First-principles data

ilmenite-type MnNiO3, start: r²SCAN by G₀W₀@r²SCAN => band gap by G0W0 from r2SCAN 2.45 eV, least direct gap within one spin by G0W0 from r2SCAN 2.49 eV, splitting of the conduction edge between the spins by G0W0 from r2SCAN 0.07 eV, splitting of the valence edge between the spins by G0W0 from r2SCAN 0.28 eV [experiment: MnNiO3 (rhombohedral, R-3): band gap 2.2 eV (nanostructure, UV-visible absorption)]
AgCl6Li2Lu [C2/m] by r²SCAN => energy of formation -1.97 eV per atom
copper pyrovanadate [Fdd2] by r²SCAN => largest atomic moment 0.65 μB, magnetisation 0.00 T, lead of parallel spins over the best other order -10 meV per magnetic atom [experiment: ordered moment 0.84 μB (for Cu, 5 K, neutron powder diffraction)]
PbAc2MnO6 [Fm-3m] by r²SCAN+U => net moment 0.00 μB per atom
Cs2HIO [P2_1/m] by r²SCAN+rVV10 => volume 33.4 Å³ per atom
tin monosulfide [Pmn2_1] by GW (G₀W₀@r²SCAN) => calculated band gap 1.44 eV [experiment: SnS (orthorhombic): band gap 1.09 eV (indirect, bulk)]
Ge2Li5Zn2 [P-3m1], ISPIN = 1 by r²SCAN => bulk modulus 50 GPa
NiFe2VO6 [P21] by r²SCAN => energy of formation -1.85 eV per atom